HSE06@PBE run on Sn2Zn4SiGeO12 in R3 finished: calculated VBM–CBM gap = 3.3 eV
r2SCAN+D4 run on Zn2MgCd3O6 in P31m, (10-10) slab, t_film = 15.2 Å finished: calculated VBM–CBM gap = 1.1 eV
PBEsol+D3(BJ) run on Ga2S2Se in Imm2, (100) slab, t_film = 3.7 Å finished: calculated VBM–CBM gap = 2.4 eV
HSE06@PBE run on InAlB4N6 in Cm finished: calculated VBM–CBM gap = 4.1 eV
LDA run on NiAs-type SnCu in P63/mmc finished: calculated VBM–CBM gap = 0.0 eV
HSE06@PBE run on GaTe in R3m finished: calculated VBM–CBM gap = 0.5 eV [experiment: GaTe (layered, C2/m): band gap 1.8 eV (0 K)]
PBE run on Fe2YB2 in I4/mmm finished: calculated VBM–CBM gap = 0.0 eV
PBE run on TaSi2C2Sn in P3m1, (11-20) slab, t_film = 4.7 Å finished: calculated VBM–CBM gap = 0.0 eV
LDA run on In2Bi2As3Br3 in Cm (remark: doubtful: the gap is so narrow that the bands may be crossed or inverted) finished: calculated VBM–CBM gap = 0.0 eV
HSE06@PBE run on ZnBeSe2 in P3m1, (11-20) slab, t_film = 3.9 Å finished: calculated VBM–CBM gap = 4.3 eV
LDA run on CdZn3O4 in P3m1 (remark: doubtful: the gap is so narrow that the bands may be crossed or inverted) finished: calculated VBM–CBM gap = 0.1 eV [experiment: CdZn3O4 (alloy, P63mc): band gap 2.46 eV (film, near-band-edge luminescence)]
HSE06@PBE run on MoWS4 in Pmmn finished: calculated VBM–CBM gap = 1.3 eV [experiment: MoWS4 (alloy, P63/mmc): band gap 1.4 eV (photoluminescence at ambient conditions)]
PBE run on ZnCd2Te3 in Imm2, (100) slab, t_film = 8.9 Å finished: calculated VBM–CBM gap = 1.6 eV
LAK run on BiSb3Se3Te3 in Pm, freestanding sheet, 2 monolayers finished: calculated VBM–CBM gap = 0.6 eV
HSE06 run on Nb2VTiO8 in Immm finished: calculated VBM–CBM gap = 0.0 eV
GW (G₀W₀@PBE) run on rock salt BaS in Fm-3m finished: calculated VBM–CBM gap = 3.4 eV [experiment: band gap 3.78 eV]
HSE06@PBE run on ZnCdSe2 in Pmc21 finished: calculated VBM–CBM gap = 1.8 eV [experiment: ZnCdSe2 (alloy, F-43m): band gap 2.1 eV (experimental value quoted from Adachi's 2009 compilation)]
PBEsol run on Ce2O3 in P-3m1, (0001) slab, t_film = 11.9 Å finished: calculated VBM–CBM gap = 0.0 eV [experiment: bulk Ce2O3 (P-3m1): band gap 2.4 eV]
HSE06@PBE run on CdGeCl6 in R3 finished: calculated VBM–CBM gap = 3.7 eV
optB88-vdW run on In2B3AlAs6 in Cm (remark: doubtful: the gap is so narrow that the bands may be crossed or inverted) finished: calculated VBM–CBM gap = 0.1 eV
HSE06@PBE run on MgGe3O4 in P21/m finished: calculated VBM–CBM gap = 1.9 eV
HSE06 run on Sc2Zn2InGaO8 in Cm finished: calculated VBM–CBM gap = 3.5 eV
PBE run on SiGeO4 in P21 finished: calculated VBM–CBM gap = 4.1 eV
PBE run on GaInAsSb in Pmm2, (010) slab, t_film = 11.0 Å finished: calculated VBM–CBM gap = 0.2 eV
LDA run on I-WCu2S4 in I-42m, freestanding sheet, 2 monolayers finished: calculated VBM–CBM gap = 1.5 eV [experiment: WCu2S4 (I-42m): optical gap 2.1 eV (roughly, at an unstated temperature, by diffuse reflectance, on a powder)]
LDA run on TaZrC2 in R-3m, (11-20) slab, t_film = 6.4 Å finished: calculated VBM–CBM gap = 0.0 eV
HSE06@PBE run on Ge2N2O in Cmc21, (010) slab, t_film = 5.8 Å finished: calculated VBM–CBM gap = 2.6 eV
PBEsol run on Sn6VNb5Y in Cmm2 finished: calculated VBM–CBM gap = 0.0 eV
PBE+D3(BJ) run on GeSi3O8 in C2 finished: calculated VBM–CBM gap = 4.8 eV
r²SCAN run on Zn2Cd3S3Se2 in R3m finished: calculated VBM–CBM gap = 1.2 eV
HSE06 run on Pt2TeSSe2, freestanding sheet finished: calculated VBM–CBM gap = 1.6 eV
TPSS run on GaIn5Sb3As3 in Cm finished: calculated VBM–CBM gap = 0.0 eV